scheelite-type hafnium germanate, (001) surface plane, 10.6 Å film by HSE06@PBE => calculated smallest direct gap 5.456 eV
Mg2HfZrO6 [R3] by DFT (PBE) => density 5.843 g/cm³, mean distance to the nearest neighbour 2.048 Å, lattice constant a 5.352 Å, lattice constant c 14.24 Å, mean distance from Hf to its 6 nearest neighbours 2.104 Å, mean distance from Zr to its 6 nearest neighbours 2.130 Å
KLaRu2O6 [Amm2] by DFT (PBEsol) => lattice constant a 7.362 Å, lattice constant b 3.215 Å, lattice constant c 10.14 Å
SnGeSi4 [Imm2] by HSE06@PBE => calculated smallest direct gap 0.929 eV
ordered PtGe0.5Si0.5 [P21/m], (010) surface plane, 5.5 Å film by DFT (PBE) => mean distance to the nearest neighbour 2.430 Å, distance between the film's outermost nuclei 3.834 Å, shortest distance between two atoms 2.384 Å
Sc5AlN6 [P31m] by DFT (LDA) => mean electron effective mass 0.40 m_e
lithium hexafluorotitanate [P42/mnm], (001) surface plane, 8.9 Å film by DFT (LDA) => ionization energy 8.35 eV
strontium chloride [Pnnm], (100) surface plane, 9.9 Å film by DFT (r2SCAN) => surface energy 0.29 J/m2
ScNaKCsF6 [Pmmm] by PET-MAD-S 1.6 (machine-learned potential) => bulk modulus 41 GPa
chalcopyrite silver indium telluride by DFT (r2SCAN) => volume 34.1 Å³/atom; vs lab value: volume = 33.02 Å³/atom (diffraction)
NiBe4Si [F-43m] by DFT (LDA) (remark: doubtful) => density of states within about 0.4 eV of the Fermi level 0.253 states/eV per atom
orthorhombic iridium monosilicide, (001) surface plane, 12.5 Å film by DFT (PBEsol) => density of states within about 0.2 eV of the Fermi level 0.456 states/eV per atom